Computed values

Sb2S2Te (space group I4/mmm) by PET-OMat-S (machine-learned potential) -> lowest zone-center optical phonon frequency (negative if imaginary) -72.57 cm^-1
Ba2BiTaO6 (space group I4/m) by MACE-MPA-0 (machine-learned potential) -> heat of formation -2.69 eV/atom
InB2N3 (space group R32) by hybrid DFT (HSE06) -> calculated E_gap 0.00 eV
Li4Cu4PAs3 (space group Amm2) by MACE-MPA-0 (machine-learned potential) -> bulk elastic modulus 54 GPa
In8P2As3Sb3 (space group P3m1) by MACE-MPA-0 (machine-learned potential) -> bulk elastic modulus 48 GPa
CaHf2Pb2 (space group P4/nmm), in the CaTi2Pb2 lattice by DFT (PBEsol) -> N(E) within ~0.2 eV of EF 0.894 states/eV per atom
Ta4InTe4Se4 (space group F-43m) by MACE-MPA-0 (machine-learned potential) -> bulk elastic modulus 53 GPa
Fe5Co2MnNi2 (space group P4/mmm) by DFT (PBEsol) -> volume 10.9 Å³ per atom
Zr2GeSiO8 (space group I-4) by DFT (PBE) -> a 4.844 angstrom, unit-cell edge length c 10.66 angstrom, density 5.459 g/cm^3, average nearest-neighbour interatomic distance 1.801 angstrom, minimum first-shell distance around O 1.674 angstrom, d_max from O to its first coordination shell 1.786 angstrom
Li3Ag (space group Fm-3m), +1.6% isotropic strain within the (001) plane by DFT (PBEsol) -> lowest zone-center optical phonon frequency (negative if imaginary) 169.8 cm^-1
orthorhombic distrontium silicide (space group Pnma), (010) biaxial strain, ε∥ = +1.5%, ε⊥ = 0 by PET-MAD-S 1.6 (machine-learned potential) -> energy relative to the unstrained structure 3.333 meV atom⁻¹, mean biaxial stress (tension positive) 1.032 GPa
Sr2ZrSnO6 (space group I4/m), +1% isotropic strain within the (110) plane by hybrid DFT (HSE06) -> calculated smallest direct gap 5.813 eV
ordered W0.5Mo0.5O3, sheet, isotropic in-plane strain of +3% by hybrid DFT (HSE06) -> calculated E_gap 0.95 eV
Ce2TiO6 (space group P-3m1) by DFT (PBEsol) (remark: doubtful) -> hole effective mass (harmonic mean over directions) 0.994 m_0
CuBiH4 (space group Cmmm), at 2 GPa by DFT (PBE) -> density of states at the Fermi energy 0.199 states/eV per atom
BaMgF2I2 (space group Cm) by PET-MAD-S 1.6 (machine-learned potential) -> bulk elastic modulus 28 GPa
ScBi2AlO6 (space group R-3) by MACE-MPA-0 (machine-learned potential) -> heat of formation -2.35 eV/atom
BaMnSb2 (space group I4/mmm), P = 2 GPa by DFT (r2SCAN) -> a 4.418 angstrom, unit-cell edge length c 24.27 angstrom, density 6.110 g/cm^3, average nearest-neighbour interatomic distance 3.034 angstrom, minimum first-shell distance around Mn 2.743 angstrom, d_max from Mn to its first coordination shell 2.743 angstrom; vs measured: BaMnSb2 (D023, I4/mmm) at ambient pressure: a = 4.53, c = 24.34 Å
W7Nb (space group C2/m) by PET-OMat-S (machine-learned potential) -> volume 16.4 Å³ per atom
Co2Pd2Mn (space group R3m), -1.2% isotropic strain within the (0001) plane by DFT (PBEsol) -> strain along the (0001) plane normal 0.877 %
Ba3CdF8 (space group Pm-3m) by PET-MAD-S 1.6 (machine-learned potential) -> polycrystalline longitudinal elastic wave velocity vl 4.280 km/s, transverse elastic wave velocity in the polycrystal 2.031 km/s, Debye temperature from elastic wave velocities 259.8 K
NiW3 (space group Fm-3m), in the TaW3 lattice by DFT (LDA) -> calculated E_gap 0.00 eV
ScHO2 (space group Cmc21) by rev-vdW-DF2 (remark: doubtful) -> hole effective mass (harmonic mean over directions) 1.127 m_0
Rb2GeS3 (space group C2/m) by DFT (PBEsol) -> volume 30.0 Å³ per atom; vs measured: volume 30.40 Å³/atom (296 K, diffraction)
CoNiSnSi (space group P4mm), -0.5% isotropic strain within the (001) plane by DFT (PBE) -> ⟨vF⟩ 3.193 10⁵ m/s
Pb2GaSbO6 (space group P4/mmm), [110] axis strained uniaxially by +2.25% by SevenNet-l3i5 (machine-learned potential) -> energy relative to the unstrained structure 4.535 meV atom⁻¹, stress along the uniaxial loading direction (positive for tension) 4.943 GPa
B3Sb2As (space group Imm2) by SCAN -> hole effective mass (harmonic mean over directions) 0.209 m_0
Sn2Ge2Se3Te (space group Pm), -1.5% isotropic strain within the (001) plane by rev-vdW-DF2 -> a 4.563 angstrom, unit-cell parameter b 4.025 angstrom, unit-cell edge length c 11.49 angstrom, density 5.879 g/cm^3, average nearest-neighbour interatomic distance 2.687 angstrom, minimum first-shell distance around Ge 2.596 angstrom
Rb2Mn3Ge5O14 (space group P1) by PBE+U -> largest atomic spin magnetic moment 4.600 μB
Sr2CaGa3Si3H3 (space group R3) by DFT (PBEsol) (remark: without LO-TO splitting) -> highest phonon wavenumber at q = 0 (without LO–TO splitting) 1118 cm^-1
Ag2AuIn (space group Fm-3m) by DFT (PBE) (remark: without LO-TO splitting) -> highest phonon wavenumber at q = 0 (without LO–TO splitting) 126 cm^-1
hcp silver (space group P63/mmc), [0001] axis strained uniaxially by -1% by SCC-DFTB (tight binding) (remark: without LO-TO splitting) -> highest phonon wavenumber at q = 0 (without LO–TO splitting) 105 cm^-1